Computed values

AuCsI4O12 (C2, no. 5); DFT-LDA; calculated widest gap near the Fermi level: 2.214 eV; calculated gap between filled and empty levels: 2.214 eV; vs lab value: band gap 2.6 eV
Zn5SSe3Te (R3m, no. 160); DFT (PBEsol); elastic Debye temperature: 272.5 K
Mo5TiN6 (I4/mmm, no. 139); vdW-DF-C09 (remark: doubtful: it includes the strain energy of another functional's geometry); energy of formation: -0.87 eV/atom
InAgNi4 (F-43m, no. 216), Ag_In⁰, 24-site supercell; r2SCAN meta-GGA (remark: doubtful); net spin moment of the cell: 5.794 μB
Cu2P (Fm-3m, no. 225); r2SCAN meta-GGA; energy of formation: -0.12 eV/atom
Au3Pt (Pmmm, no. 47), (110) surface, slab thickness = 7.0 Å; r2SCAN meta-GGA; work function: 5.36 eV
ZrHfAsP (P6_3mc, no. 186), Ti_Zr, 1-in-8 replacement; optB88-vdW; density of states within about 0.4 eV of the Fermi level: 0.294 states/eV per atom
Ir3B2 (Fdd2), neutral Ir vacancy (site 2 of 2), 30-atom cell, B-rich; rev-vdW-DF2 (remark: doubtful: it includes the strain energy of another functional's geometry); defect formation energy: 1.78 eV
ZnTe (F-43m), Ni substituting for Zn, 1 in 27; DFT-LDA; net spin moment of the cell: 2 μB; largest spin moment on one atom: 0.990 μB
chromium selenide bromide, 2D sheet; r2SCAN meta-GGA; calculated widest gap near the Fermi level: 0.678 eV; calculated gap between filled and empty levels: 0.678 eV
ordered PbSe0.25Te0.75 (Cmmm, no. 65), Vac_Pb⁰ (next to 2 Se and 4 Te), 32-atom host supercell, chemical potentials taken from the elemental phases; r²SCAN+rVV10 (remark: doubtful: it includes the strain energy of another functional's geometry); defect formation energy: 2.52 eV
CuGaAl (P4/nmm), neutral Ga vacancy, 24-atom cell, from the pure elements; DFT-LDA (remark: doubtful: it includes the strain energy of another functional's geometry); defect formation energy: 1.74 eV
VSe5 (Cmcm, no. 63), 2D sheet, 2 monolayers; HSE06+D3(BJ); work function: 4.42 eV
Y4P3Se (I4/mmm, no. 139), Bi_Y (next to 5 P and 1 Se), 1-in-16 replacement; DFT-LDA; density of states within about 0.4 eV of the Fermi level: 0.224 states/eV per atom
MnP-type SnPd, (110) surface, slab thickness = 8.3 Å; r2SCAN meta-GGA; work function: 4.38 eV
Ge3Te4 (R-3m, no. 166), 2D sheet, thickness 1 layer; BEEF-vdW; energy of formation: 0.00 eV/atom